Within r2SCAN, Ru2In3Pb [Pmna] is found to have a volume of 21.7 Å³ per atom.

TlSe-type InGaSe2 [I4/mcm, no. 140] ([110] axis strained uniaxially by +0.8%) was studied in PBEsol, where its volume equals 24.6 Å³ per atom.

ZrSi4C5 [P3m1, no. 156] was studied in PBEsol, where its volume equals 11.4 Å³ per atom.

Within SevenNet-0 (machine-learned potential), CrMnPt6 [P4/mmm, no. 123] (biaxially strained by +1% in the (110) plane) is found to have a volume of 15.4 Å³ per atom.

As measured, C2H7NS (Cc) has a volume of 9.54 Å³/atom (193 K, diffraction). C2H7NS [Cc, no. 9] was studied in HSE06+D3, where its volume equals 9.4 Å³ per atom.

Within r2SCAN, Sc4Pd3In [R-3m, no. 166] is found to have a volume of 19.0 Å³ per atom.

Ba2GaSb2 [Cmc21, no. 36] was studied in PET-MAD-S 1.6 (machine-learned potential), where its volume equals 37.7 Å³ per atom.

Within TPSS, YbPt3B2 [P6/mmm, no. 191] is found to have a volume of 13.8 Å³ per atom.

ZnMoF6 [R-3, no. 148] was studied in PBEsol, where its volume equals 13.4 Å³ per atom.

Within SCAN, Sn4SSe3 [C2/m, no. 12] is found to have a volume of 26.4 Å³ per atom.

As measured, KErS2 (R-3m) has a volume of 25.17 Å³/atom (296 K, diffraction). Within PBEsol, KErS2 [P63/mmc, no. 194] is found to have a volume of 24.8 Å³ per atom.

YIrP [P-6m2, no. 187] was studied in vdW-DF3-opt1, where its volume equals 18.5 Å³ per atom.

Within r2SCAN, Fe6GaIn [P4/mmm] is found to have a volume of 13.0 Å³ per atom.

In experiments on SnO2 (P42/mnm), the volume is 11.97 Å³/atom (diffraction). Within SevenNet-l3i5 (machine-learned potential), SnO2 [Fd-3m, no. 227] is found to have a volume of 15.4 Å³ per atom.

Within r2SCAN, CdCoF5 [Immm, no. 71] (collinear AFM, moments changing sign from one (110) plane to the next) is found to have a volume of 14.2 Å³ per atom.

Within PBEsol, Co3Pt [I4/mmm, no. 139] ([001] axis strained uniaxially by -1.5%) is found to have a volume of 11.7 Å³ per atom.

Within SG4, Nb4Ir3Pt [P2/m] (at 5 GPa) is found to have a volume of 15.3 Å³ per atom.

Within LDA, InAl4Sb4As [I-4, no. 82] is found to have a volume of 27.8 Å³ per atom.

Within vdW-DF3-opt1, Pb2Se3 [R-3m, no. 166] is found to have a volume of 27.1 Å³ per atom.

Within PBEsol, Na5CoSeO2 [P4/mmm, no. 123] is found to have a volume of 19.1 Å³ per atom.

HfNbW2Si2 [Amm2, no. 38] was studied in MACE-MPA-0 (machine-learned potential), where its volume equals 15.9 Å³ per atom.

VNiSi [Pnma, no. 62] ([001] axis strained uniaxially by +1.2%) was studied in r2SCAN, where its volume equals 12.0 Å³ per atom.

Zr2AgNiCu2In2 [P-4m2, no. 115] was studied in PBEsol, where its volume equals 16.5 Å³ per atom.

ZrNbSi2 [P-6m2, no. 187] (external pressure of 5 GPa) was studied in r2SCAN, where its volume equals 17.5 Å³ per atom.

PbGe11Si2 [R3m, no. 160] was studied in r2SCAN, where its volume equals 23.6 Å³ per atom.

Within r²SCAN+D3(BJ), Al4TeSe2S [P3m1, no. 156] is found to have a volume of 25.6 Å³ per atom.

LiZnCdGaSe4 [I-4, no. 82] was studied in HSE06, where its volume equals 24.7 Å³ per atom.

Within HSE06, Cs2CaZn2S4 [C2/m, no. 12] ([010] axis strained uniaxially by +1%) is found to have a volume of 27.2 Å³ per atom.

Within PBEsol, TiGeSe [P4/nmm] is found to have a volume of 16.6 Å³ per atom.

Within PBEsol, PdInF6 [P-1, no. 2] ([100] axis strained uniaxially by -1.2%) is found to have a volume of 13.9 Å³ per atom.

Within PET-OMat-S (machine-learned potential), Rh6PdCu [C2/m, no. 12] (biaxially strained by +1.5% in the (001) plane) is found to have a volume of 14.2 Å³ per atom.

Within EAM (force field), Au5Cu3 [P4/mmm] is found to have a volume of 15.1 Å³ per atom.